First-principles data

Task: estimate the DFT-r2SCAN result for indium incorporated on the vanadium sublattice in A15 V3Pd (substituted fraction x = 1/24).
Answer: substitution energy 0.3 eV

Task: estimate the DFT-r2SCAN result for B20 MnSi.
Answer: total magnetic moment per atom 1.0 μ_B/atom
In the lab, MnSi (P213) shows a saturation moment per atom of 0.2 μB (magnetization measurement).

Task: estimate the MS1 result for Pb substituting for P (site 4 of 5) in Nb8AsP7 (space group Amm2) (1 in 14) (remark: doubtful: it includes the strain energy of another functional's geometry).
Answer: substitution energy 4.1 eV

Q: What does r2SCAN+SOC give for Sn1 Zr2(100) surface (space group Pnma, No. 62) (11.8 Å thick film)?
A: The γ_surf is 1.7 J/m2.

Task: estimate the vdW-DF-C09 result for laurionite-type HPbOI(010) surface (6.3 Å thick film) (remark: doubtful: it includes the strain energy of another functional's geometry).
Answer: γ_surf 0.5 J/m2

Task: estimate the DFT-r2SCAN result for the neutral antimony vacancy (site 2 of 3) in As4 Ga8 P1 Sb3 (space group R3m, No. 160) (48-site supercell).
Answer: mean outward displacement of first-shell atoms from the defect site -0.394 Å and largest atomic shift in the host crystal 0.634 Å

Task: estimate the optB86b-vdW result for bismuth incorporated on the silicon sublattice in Mg2 O4 Si1 (space group P-3m1, No. 164) (substituted fraction x = 1/6) (remark: doubtful: it includes the strain energy of another functional's geometry).
Answer: substitution energy 7.6 eV

Q: What does r2SCAN+D3(BJ) give for F3 O1 V1 (space group Cmc21, No. 36)?
A: The volume per atom is 12 Å³/atom.
When F3 O1 V1 (P21/c) is measured, the volume is 13.02 Å³/atom (183 K, diffraction).

Q: What does DFT-r2SCAN give for SrMg4Ag2 (space group P42/mnm)?
A: The DOS within ~0.4 eV of E_F is 0.406 states/eV per atom.

Task: estimate the DFT-r2SCAN result for Co1 Fe1 Mn2(11-20) surface (space group R3m, No. 160) (6.1 Å thick film).
Answer: total magnetic moment per atom 3.1 μ_B/atom

Q: What does DFT-r2SCAN give for the (11-20) surface of RbBrF2 (space group R-3m) (6.8 Å film)?
A: The EA is 2.8 eV.

Task: estimate the N12 result for the (11-20) surface of Sc2CS (space group P63/mmc) (3.4 Å film) (remark: doubtful: it includes the strain energy of another functional's geometry).
Answer: γ_surf 1.2 J/m2

Q: What does DFT-PBEsol give for Cd1 Cs1 Cu1 Se2 (space group Cmme, No. 67)?
A: The electron effective mass is 0.25 m₀.

Task: estimate the DFT-PBEsol result for Cr4 Ni1 V5(110) surface (space group P4/mmm, No. 123) (4.1 Å thick film).
Answer: DOS within ~0.2 eV of E_F 1.481 states/eV per atom

Q: What does DFT-r2SCAN give for gold incorporated on the mercury sublattice (site 4 of 4) in Hg7 S1 Te6 (space group I-4m2, No. 119) (substituted fraction x = 1/14)?
A: The a is 4.549 Å, the lattice constant c is 45.46 Å, the mean distance between the dopant and its 4 nearest neighbours is 2.717 Å and the change in average atomic volume is -1.329 %.

Task: estimate the r2SCAN+SOC result for Ge1 Nb1(001) surface (space group P213, No. 198) (12.7 Å thick film).
Answer: DOS within ~0.2 eV of E_F 0.468 states/eV per atom